Task: estimate the r2SCAN meta-GGA result for C2TiW (P31m, #157).
Answer: calculated VBM–CBM gap 0.0 eV

Task: estimate the GGA-PBEsol result for the (010) surface of PtSeTe (C2/m) (6.0 Å film).
Answer: work function Φ 5.2 eV

Task: estimate the GGA-PBEsol result for a neutral Ar interstitial in MgIn9Ga2 (P4/mmm) (24-atom cell, from the pure elements).
Answer: formation energy E_f 1.5 eV

Q: What does r2SCAN meta-GGA give for Pb substituting for Al (site 1 of 2) in Ni9Al3C (P4/mmm) (8.33% Pb)?
A: The lattice constant a is 3.679 Å, the unit-cell edge length c is 10.52 Å, the mean dopant-site bond length (CN = 12) is 2.624 Å and the per-atom volume change ΔV/V0 is 1.713 %.

Q: What does r2SCAN meta-GGA give for a neutral Ru vacancy (7-fold site) in La8Ru3Pt2 (P-1) (26-atom cell)?
A: The density of states within about 0.4 eV of the Fermi energy is 0.770 states/eV per atom.

Q: What does r2SCAN meta-GGA give for a slab model of the (100) surface of BaPt2Zn4 (slab thickness of about 8 Å, indexed in the ordered cell, Zn atoms nearest the surface replaced with Ga)?
A: The work function Φ is 3.9 eV.

Task: estimate the HSE06 hybrid DFT result for a substitutional tin impurity at the indium site (SnIn) in ordered InP0.25As0.25Sb0.5 (I-42m, #121) (substituted fraction x = 1/16).
Answer: calculated energy gap between occupied and unoccupied states 0.000 eV

Task: estimate the GGA-PBEsol result for Y3MnAl3Ge2 (P-62m).
Answer: enthalpy of formation -0.7 eV atom⁻¹

Q: What does r2SCAN meta-GGA give for Co2NiRb2S4 (Fmmm, #69)?
A: The lattice constant a is 5.770 Å, the cell parameter along the b axis is 9.895 Å and the unit-cell edge length c is 14.01 Å.

Q: What does HSE06 hybrid DFT give for CoNb2Si2(010) surface (C2/m, #12) (5.5 Å thick layer)?
A: The work function Φ is 4.5 eV.

Q: What does DFT-LDA give for a neutral rubidium interstitial (Rb_i) in ordered Cs0.5Rb0.5Li2Sb (Pmm2, #25) (32 atoms per supercell) (remark: doubtful)?
A: The net spin magnetization integrated over the cell is 0.008 μB and the maximum site-projected spin moment is 0.001 μB.

Q: What does MACE-MPA-0 (machine-learned potential) give for a substitutional magnesium impurity at the calcium site (MgCa) in Au4Ca3Y (Im-3m, #229) (substituted fraction x = 1/12)?
A: The ΔE_sub is 0.5 eV.

Task: estimate the rev-vdW-DF2 result for the (110) surface of TaMo10 (C2/m) (8.3 Å film).
Answer: density of states within about 0.2 eV of the Fermi energy 0.903 states/eV per atom

Task: estimate the EAM (force field) result for AlNi2Pt3 (Cmmm, #65).
Answer: frequency of the lowest Γ-point optical mode (negative values denote imaginary frequencies) 73.11 1/cm

Task: estimate the HSE12 result for CsFI(110) surface (I4/mmm, #139) (12.3 Å thick layer).
Answer: calculated VBM–CBM gap 3.6 eV

Q: What does HSE06 hybrid DFT give for ordered Cs0.5Rb0.5NaSe0.25S0.75 (I4mm, #107)?
A: The average volume per atom is 30 Å^3/atom.

Task: estimate the r2SCAN meta-GGA result for a substitutional mercury impurity at the thallium site (HgTl) in LaPdTl (P31m, #157) (substituted fraction x = 1/9).
Answer: density of states within about 0.4 eV of the Fermi energy 0.629 states/eV per atom

Task: estimate the PET-MAD-S 1.6 (machine-learned potential) result for Bi on the Al site in D0c Pt3Al (on 1 of 8 sublattice sites).
Answer: ΔE_sub 2.9 eV

Q: What does HSE12 give for LiMnO5P (P-1, #2)?
A: The calculated max. energy gap near EF is 3.352 eV, the calculated energy gap between occupied and unoccupied states is 3.352 eV and the maximum site-projected spin moment is 2.609 μB.

Task: estimate the HSE06 hybrid DFT result for alpha-PbO2-type germanium(IV) oxide (Pbcn, #60).
Answer: calculated VBM–CBM gap 3.9 eV
Measurements on GeO2 (rutile, P42/mnm) find a band gap of 4.6 eV (single crystal, spectroscopic ellipsometry).

Task: estimate the r2SCAN meta-GGA result for Hf3Zn2(101) surface (P4/mmm, #123) (9.5 Å thick layer).
Answer: density of states within about 0.2 eV of the Fermi energy 0.791 states/eV per atom

Q: What does GW (G₀W₀@PBEsol) give for a neutral oxygen-site vacancy (VO) (site 1 of 3) in HfO6Si2 (C2/c, #15) (36 atoms per supercell)?
A: The calculated max. energy gap near EF is 5.699 eV and the calculated energy gap between occupied and unoccupied states is 5.699 eV.

Q: What does HSE06+D3(BJ) give for a 2D sheet of Se10Sn4V (C2/m, #12) (1-layer)?
A: The magnetic moment per atom is 0.1 μB per atom.

Task: estimate the DFT-LDA result for Ag2S3(010) surface (Fdd2, #43) (12.3 Å thick layer) (remark: doubtful: it includes the strain energy of another functional's geometry).
Answer: surface energy 0.3 J/m²